Calculated properties

Calculations on tetragonal YMnCrSi₂ [I4̄m2, No. 119] with HSE03 yield a N(E) within ~0.4 eV of E_F of 0.304 states/eV per atom, a spin polarisation near the Fermi level of 22.65 % and a largest local spin magnetic moment μ_spin of 4.012 μ_B. With PBEsol, we obtain for Sb substituting for Bi in Sc2PBi [P63/mmc] (1 in 8) a N(E) within ~0.4 eV of E_F of 0.600 states/eV per atom. Calculations on Co replacing Fe (site 4 of 6) in tetragonal MnFe₆Pt₃Ni₄ [P4mm, No. 99] (16.7% Co) with r²SCAN+SOC yield a N(E) within ~0.4 eV of E_F of 0.717 states/eV per atom, a cell spin magnetic moment of 24.9 μ_B, a largest local spin magnetic moment μ_spin of 3.687 μ_B and a largest absolute orbital contribution to an atom's magnetic moment of 0.078 μ_B. Calculations on a neutral Se vacancy (site 6 of 7) in trigonal Sn₂Ge₂SSe₇ [P3m1, No. 156] (36-atom cell) with rev-vdW-DF2 yield a N(E) within ~0.4 eV of E_F of 0.288 states/eV per atom. Calculations on Ge replacing Al (site 1 of 3) in tetragonal Ru₂Ni₃PtAl₆ [P4/mmm, No. 123] (4.17% Ge) with WC yield a N(E) within ~0.4 eV of E_F of 0.393 states/eV per atom. Calculations on Ru replacing In in Bi2Te3-type indium sesquitelluride (1 in 14) with rVV10 yield a N(E) within ~0.4 eV of E_F of 0.429 states/eV per atom. Calculations on MgMnRh2 [P4/mmm] with PBEsol yield a N(E) within ~0.4 eV of E_F of 0.651 states/eV per atom and a largest local spin magnetic moment μ_spin of 3.389 μ_B. With HSE06, we obtain for orthorhombic W₂AlGe₃ [Amm2, No. 38] a N(E) within ~0.4 eV of E_F of 0.276 states/eV per atom. Calculations on monoclinic MgY₆Ru₅ [C2/m, No. 12] with r²SCAN+rVV10 yield a N(E) within ~0.4 eV of E_F of 0.585 states/eV per atom. With r2SCAN, we obtain for triclinic Zr₂Sc₁₆As₆P₉S₃ [P1̄, No. 2] (middle pair) a N(E) within ~0.4 eV of E_F of 0.245 states/eV per atom and a defect–defect interaction energy (negative if attractive) of -0.021 eV. With rVV10, we obtain for rhombohedral tantalum disulphide [R3̄m, No. 166] a N(E) within ~0.4 eV of E_F of 0.491 states/eV per atom. Calculations on rhombohedral BaPb₃ [R3̄m, No. 166] with optB88-vdW yield a N(E) within ~0.4 eV of E_F of 0.485 states/eV per atom. Calculations on trigonal RuCu₃Al₆ [P3m1, No. 156] with SCAN yield a N(E) within ~0.4 eV of E_F of 0.211 states/eV per atom. With optB88-vdW, we obtain for a neutral Pt vacancy (10-fold site) in HfPt2NiSi4 [Pm] (32-atom cell) a N(E) within ~0.4 eV of E_F of 0.377 states/eV per atom. With MVS, we obtain for Cd substituting for Zn (5-fold site) in La2Zn3AlGe4 [P-4m2] (16.7% Cd) (remark: doubtful) a N(E) within ~0.4 eV of E_F of 0.364 states/eV per atom. Calculations on orthorhombic Ti₄N [Cmmm, No. 65] with PBEsol yield a N(E) within ~0.4 eV of E_F of 0.898 states/eV per atom. With r²SCAN+rVV10, we obtain for Sn replacing Sb in rhombohedral Y₈Sb₃Te₄S [R3̄m, No. 166] (1 in 6) a N(E) within ~0.4 eV of E_F of 0.396 states/eV per atom. Calculations on In replacing Si (next to 1 Si and 3 Sn) in rhombohedral Si₂GeSn [R3̄m, No. 166] (1 in 16) with HSEsol yield a N(E) within ~0.4 eV of E_F of 0.071 states/eV per atom. Calculations on Ga replacing In in cubic Pd₇In [Fm3̄m, No. 225] (1 in 4) with LDA yield a N(E) within ~0.4 eV of E_F of 1.207 states/eV per atom. Calculations on tetragonal Y₂BiPS₂ [P4̄m2, No. 115] with SG4 (remark: doubtful) yield a N(E) within ~0.4 eV of E_F of 0.081 states/eV per atom and a mixing enthalpy with respect to P4/nmm YBiS and P4/nmm YPS of -33.05 meV atom⁻¹. Calculations on neutral antisite Ni on the Mg sublattice in tetragonal MgNiSi [P4/nmm, No. 129] (48-atom cell) with MS-B86bl yield a N(E) within ~0.4 eV of E_F of 0.531 states/eV per atom. With TM, we obtain for rhombohedral Au₄GeP₁₀ [R3m, No. 160] a N(E) within ~0.4 eV of E_F of 0.139 states/eV per atom. With PBEsol, we obtain for tetragonal Sr₂AuZn₄Sn₃ [P4̄m2, No. 115] a N(E) within ~0.4 eV of E_F of 0.334 states/eV per atom. With AM05, we obtain for a neutral Ca vacancy in cubic CaAg₅ [F4̄3m, No. 216] (24-atom cell) (remark: doubtful) a N(E) within ~0.4 eV of E_F of 0.299 states/eV per atom. With r2SCAN, we obtain for a neutral Ge-on-Mg antisite (14-fold site) in Mg2Rh4SnGe [P4/mmm] (32-atom cell) a N(E) within ~0.4 eV of E_F of 0.474 states/eV per atom. With HSE06, we obtain for Re replacing Fe in cubic Fe₃Ge [Pm3̄m, No. 221] (1 in 24) a N(E) within ~0.4 eV of E_F of 0.340 states/eV per atom, a spin polarisation near the Fermi level of -15.04 %, a cell spin magnetic moment of 65.55 μ_B and a largest local spin magnetic moment μ_spin of 3.047 μ_B. Calculations on Nb replacing Ti in C15 TiCo₂ [Fd3̄m, No. 227] (1 in 8) with HSE06 yield a N(E) within ~0.4 eV of E_F of 0.910 states/eV per atom. Calculations on Ga replacing Cd in tetragonal Cd₂SnSiAs₄ [I4̄2m, No. 121] (1 in 8) with mBEEF yield a N(E) within ~0.4 eV of E_F of 0.135 states/eV per atom. With BEEF-vdW, we obtain for hexagonal Ni₆AuIn₄Bi [P6̄m2, No. 187] a N(E) within ~0.4 eV of E_F of 0.618 states/eV per atom. Calculations on Ta2W3 [R-3m] with r2SCAN yield a N(E) within ~0.4 eV of E_F of 0.473 states/eV per atom. Calculations on Mn3IrSi [P213] with PBEsol yield a N(E) within ~0.4 eV of E_F of 1.060 states/eV per atom, a spin polarisation near the Fermi level of 19.43 % and a largest local spin magnetic moment μ_spin of 1.946 μ_B. Measurements on Mn3IrSi (P213) find an ordered moment of 2.92 μB (for Mn, 5 K, powder neutron diffraction). Calculations on rhombohedral CaMg₂LaAg₄ [R3̄m, No. 166] with TM yield a N(E) within ~0.4 eV of E_F of 0.576 states/eV per atom.